Calculated properties

When tetragonal LaCuGa$_{3}$ (I4mm) is calculated with r2SCAN, the calculated energy band gap is 0.00 eV. Experimentally, it has a band gap of 0 eV (a metal, no gap).